| compound | space group | case | theory | remark | result | observed |
|---|---|---|---|---|---|---|
| cubic CoZnCr4O8 | F-43m | - | PBE+U | - | volume 10.9 Å³ per atom | - |
| rutile ZnF2 | - | - | DFT (PBE) | - | bulk modulus 98 GPa | bulk modulus = 105 GPa |
| HfZrO4 | - | sheet | DFT (r2SCAN) | - | ionization energy 8.19 eV | - |
| rhombohedral YInGa2N4 | R3m | - | DFT (PBE) | - | theoretical smallest direct gap 1.413 eV | - |
| monoclinic In2GeSiO7 | Cm | ε_biax = +3.6% in the (001) plane | DFT (PBEsol) | - | lattice constant a 6.838 Å; lattice constant b 9.086 Å; lattice constant c 4.698 Å; density 5.184 g/cm³; mean distance to the nearest neighbour 1.772 Å; shortest distance from In to its first shell of neighbours 2.126 Å | - |
| monoclinic LaCuS2 | P21/c | - | DFT (PBEsol) | - | shortest distance from S to its first shell of neighbours 2.298 Å; longest distance from S to its first shell of neighbours 2.514 Å | - |
| tetragonal V3PdCu3In | P4mm | - | DFT (PBEsol) | - | volume 13.6 Å³ per atom | - |
| hexagonal Hf2Ti2Mn5Ni3 | P63/mmc | - | DFT (PBE) | - | formation energy -0.30 eV per atom | - |
| tetragonal ScAlAs2 | P4/mmm | - | DFT-LDA | - | formation energy -0.81 eV per atom | - |
| rhombohedral ZnSnS3 | R-3 | - | PET-OMat-S+D3(BJ) (machine-learned potential) | - | bulk modulus 44 GPa | - |
| tetragonal SrZrO3 | I4/mcm | - | DFT (PBE) | - | volume 14.2 Å³ per atom | SrZrO3 (Pnma): volume = 13.79 Å³/atom (diffraction) |
| trigonal Al4ZrC4 | P-3m1 | uniaxial strain ∥ [1-100]: -2% | DFT (PBE) | - | lattice constant a 3.307 Å; lattice constant c 22.15 Å; density 3.861 g/cm³; mean distance to the nearest neighbour 2.037 Å; shortest distance from Al to its first shell of neighbours 1.930 Å; longest distance from Al to its first shell of neighbours 2.218 Å | unstrained Al4ZrC4 (P-3m1): a = 3.325, c = 21.972 Å (X-ray powder diffraction) |
| trigonal Ag2CuBi | P3m1 | - | DFT (PBE) | - | density of states within about 0.2 eV of the Fermi level 0.367 states/eV per atom | - |
| hexagonal Pb2CGe | P-6m2 | - | rev-vdW-DF2 | - | volume 26.2 Å³ per atom | - |
| wurtzite CdS | P63mc | +2% uniaxial strain along [11-20] | MACE-MPA-0+D3(BJ) (machine-learned potential) | without LO-TO splitting | highest zone-center phonon 289 cm⁻¹ | CdS (F-43m): highest zone-centre phonon = 246 cm⁻¹ (film, 4.1 nm, 100 K, in situ resonant Raman) |
| VSnSe4 | - | freestanding sheet, uniaxial strain of -1% parallel to the shortest primitive vector | DFT-LDA | - | density of states within about 0.2 eV of the Fermi level 0.381 states/eV per atom | - |